We ran MACE-MPA-0 (machine-learned potential) on Ca2NiWO6 (I4/m) and found that its lowest zone-centre optic mode frequency (negative when imaginary) is -141.2 cm-1.
When Ta3Ge2Si4 (C2) (+2% strain along the [100] axis, no transverse cell relaxation) is calculated with GGA-PBEsol, the electronic density of states near the Fermi level (within about 0.2 eV) is 0.372 states/eV per atom.
When ordered AlSe0.75S0.25 (P3m1) (constrained to the Ga4Se3S lattice) is calculated with PET-MAD-S 1.6+D3(BJ) (machine-learned potential), the Voigt–Reuss–Hill shear modulus is 20.36 GPa, the E_Hill is 51.42 GPa, the single-crystal elastic constant C11 is 107.7 GPa, the single-crystal elastic constant C12 is 31.93 GPa, the single-crystal elastic constant C13 is 14.12 GPa and the single-crystal elastic constant C33 is 37.92 GPa.
We ran DFT-LDA on ZnCo (Pm-3m) and found that its computed VBM–CBM gap is 0.0 eV.
When BaPtP (P213) (+1.5% uniaxial deformation along [111]) is calculated with PET-OMAD-S (machine-learned potential), the average volume per atom is 23 Å3/atom.
When RuNi2Si (Fm-3m) (constrained to the RuNi2Ge lattice) is calculated with GGA-PBEsol, the net magnetization is 0.0 μB per atom.
When MgCdZn4O6 (P3m1) (+0.5% uniaxial deformation along [1-100]) is calculated with GGA-PBEsol, the lattice parameter along the a axis is 3.297 Å, the c-axis length is 16.04 Å, the ρ is 5.455 g/cc, the average nearest-neighbour interatomic distance is 1.986 Å, the shortest center-to-vertex distance in the O coordination polyhedron is 1.951 Å and the maximum first-shell O–neighbour separation r_max is 2.215 Å.
When a sheet of TiSTe (biaxial strain ε_∥ = +2%) is calculated with r²SCAN, the lowest zone-centre optic mode frequency (negative when imaginary) is 116.6 cm-1.
When PrMn3C2 (P6/mmm) is calculated with PET-OMat-S (machine-learned potential), the average volume per atom is 11 Å3/atom.
When Cd6STe5 (Cm) is calculated with GGA-PBE, the hole conductivity effective mass (directional harmonic mean) is 0.156 m0.
When HfWZr2S8 (C2/m) is calculated with rSCAN, the electronic density of states near the Fermi level (within about 0.4 eV) is 0.373 states/eV per atom.
When Ge3Sc2Se3Te3 (C2/m) is calculated with GGA-PBE (remark: doubtful: the gap is so narrow that the bands may be inverted), the hole conductivity effective mass (directional harmonic mean) is 0.345 m0.
When a sheet of Sb2S3 (biaxial strain ε_∥ = -1.5%) is calculated with GGA-PBEsol, the conduction band minimum below the vacuum level is 4.1 eV.
When AgCu5Al2 (R-3m) is calculated with BLYP, the E_f is -0.1 eV/atom.
When PtOTe (P3m1) is calculated with rev-vdW-DF2, the E_f is -0.3 eV/atom.
When wurtzite GaN (P63mc) (+3.6% biaxial strain parallel to (11-20)) is calculated with GGA-PBEsol, the lowest zone-centre optic mode frequency (negative when imaginary) is 134.7 cm-1.
When InAlN2 (P3m1) (+2.25% uniaxial strain along [1-100], other dimensions held) is calculated with GGA-PBEsol (remark: doubtful), the ⟨ε_∞⟩ is 6.536 and the long-wavelength index of refraction (isotropic average) is 2.557.
In experiments on SnSe2 (P-3m1), the smallest direct gap is 1.62 eV (CdI2 type (C6), direct transition, optical absorption). We ran GW (G0W0@PBE) on 1T-SnSe2 (P-3m1) and found that its computed minimum vertical band gap is 1.718 eV.
When a sheet of BN (uniaxially strained by +2.4% along a shortest lattice vector) is calculated with non-SCC DFTB+LJ (tight binding), the computed minimum vertical band gap is 3.904 eV.
Experimentally, ZrPt (Pm-3m) has a volume of 18.13 Å³/atom (diffraction). When ZrPt (Cmcm) is calculated with GGA-PBE, the average volume per atom is 19 Å3/atom.
When BaHg2P2 (P-3m1) is calculated with GGA-PBEsol, the average volume per atom is 25 Å3/atom.
We ran GGA-PBE on hexagonal MgB2 (+3% uniaxial deformation along [1-100]) (remark: without LO-TO splitting) and found that its highest optical phonon frequency at Γ is 683 cm-1.
We ran GGA-PBEsol on BaSrZr2O6 (Imm2) (-3% biaxial strain in the (010) plane) and found that its lattice parameter along the a axis is 5.684 Å, its cell parameter along the b axis is 8.402 Å, its c-axis length is 5.698 Å, its ρ is 6.143 g/cc, its average nearest-neighbour interatomic distance is 2.151 Å and its shortest center-to-vertex distance in the Ba coordination polyhedron is 2.589 Å.
We ran SevenNet-0 (machine-learned potential) on Hg2AsCl (R3m) and found that its average volume per atom is 32 Å3/atom.